{"compound": "orthorhombic LiNdTi2O6", "space_group": "Pmc21", "method": "r²SCAN", "average volume per atom [Å3/atom]": 11}
{"compound": "orthorhombic LiB13C2", "space_group": "Imma", "method": "r²SCAN", "average volume per atom [Å3/atom]": 8}
{"compound": "monoclinic Ca3NiPd", "space_group": "C2/m", "method": "r²SCAN", "average volume per atom [Å3/atom]": 25}
{"compound": "trigonal GeO2", "space_group": "P-31m", "method": "HSE06", "average volume per atom [Å3/atom]": 9, "lab value": "GeO2 (P42/mnm): volume = 9.21 Å³/atom (diffraction)"}
{"compound": "tetragonal LaZnAl3", "space_group": "I4mm", "method": "r²SCAN", "average volume per atom [Å3/atom]": 20}
{"compound": "orthorhombic MgSnSeBr2", "space_group": "Cmcm", "method": "r2SCAN+rVV10", "average volume per atom [Å3/atom]": 27}
{"compound": "Y2TcH6", "space_group": "P-3m1", "method": "PBEsol", "average volume per atom [Å3/atom]": 10}
{"compound": "monoclinic V4MoO13", "space_group": "Pm", "method": "r²SCAN", "average volume per atom [Å3/atom]": 13}
{"compound": "double perovskite Ca2AlNbO6", "method": "r²SCAN", "average volume per atom [Å3/atom]": 11}
{"compound": "Na2Al2Sb2O7", "space_group": "P-3m1", "method": "r2SCAN+rVV10", "average volume per atom [Å3/atom]": 15}
{"compound": "cubic RbBaNi2H6", "space_group": "Fm-3m", "method": "r²SCAN", "average volume per atom [Å3/atom]": 11}
{"compound": "rhombohedral LiMg2In2", "space_group": "R-3m", "system": "spin-paired calculation", "method": "r²SCAN", "average volume per atom [Å3/atom]": 22}
{"compound": "orthorhombic Ba2ZnAs2", "space_group": "Ibam", "method": "r2SCAN+rVV10", "average volume per atom [Å3/atom]": 30, "lab value": "volume = 30.14 Å³/atom (200 K, diffraction)"}
{"compound": "NbO2F", "space_group": "Cc", "method": "r2SCAN+rVV10", "average volume per atom [Å3/atom]": 14}
{"compound": "K4Li3Be3(BF4)F12", "space_group": "Cc", "method": "r2SCAN+rVV10", "average volume per atom [Å3/atom]": 15}
{"compound": "β1-Ni3Si", "method": "r²SCAN", "average volume per atom [Å3/atom]": 10}
{"compound": "lautite (CuAsS)", "space_group": "Pnma", "method": "HSE06", "average volume per atom [Å3/atom]": 20, "lab value": "volume = 19.35 Å³/atom (298 K, diffraction)"}
{"compound": "Tl2Cu2ZrSe4", "space_group": "C2/m", "method": "r²SCAN", "average volume per atom [Å3/atom]": 24}
{"compound": "tetragonal CuZnGa2", "space_group": "P4/mmm", "method": "r²SCAN", "average volume per atom [Å3/atom]": 15}
{"compound": "cubic ScCr2Ga", "space_group": "Fm-3m", "method": "HSE06+D3", "average volume per atom [Å3/atom]": 16}
{"compound": "Li2PdAg2", "space_group": "R-3m", "method": "r²SCAN", "average volume per atom [Å3/atom]": 15}
{"compound": "rhombohedral DyOCl", "space_group": "R-3m", "method": "r2SCAN+rVV10", "average volume per atom [Å3/atom]": 19}
{"compound": "NbSeS", "space_group": "Cm", "method": "r²SCAN", "average volume per atom [Å3/atom]": 22}
{"compound": "orthorhombic Hg7Ga2H2Te9", "space_group": "Amm2", "method": "r2SCAN+D4", "average volume per atom [Å3/atom]": 32}
{"compound": "monoclinic Li5Cu3Co2O10", "space_group": "C2/m", "method": "r2SCAN+U", "average volume per atom [Å3/atom]": 9}
{"compound": "In3SnPS3", "space_group": "P3m1", "method": "rev-vdW-DF2", "average volume per atom [Å3/atom]": 27}
{"compound": "hexagonal LiCdBO3", "space_group": "P-6", "method": "r2SCAN+rVV10", "average volume per atom [Å3/atom]": 11, "lab value": "volume = 10.83 Å³/atom (diffraction)"}
{"compound": "LuNiGeSi2", "space_group": "Cmmm", "method": "r²SCAN", "average volume per atom [Å3/atom]": 16}
{"compound": "tetragonal SrRhPdH3", "space_group": "I4mm", "method": "PBEsol", "average volume per atom [Å3/atom]": 11}
{"compound": "monoclinic Cs4PbSF4", "space_group": "Cm", "method": "r²SCAN", "average volume per atom [Å3/atom]": 29}
{"compound": "monoclinic RhIrO4", "space_group": "P21/c", "method": "PBEsol", "average volume per atom [Å3/atom]": 10}
{"compound": "trigonal SrMg2Bi2", "space_group": "P-3m1", "method": "r2SCAN+rVV10", "average volume per atom [Å3/atom]": 32}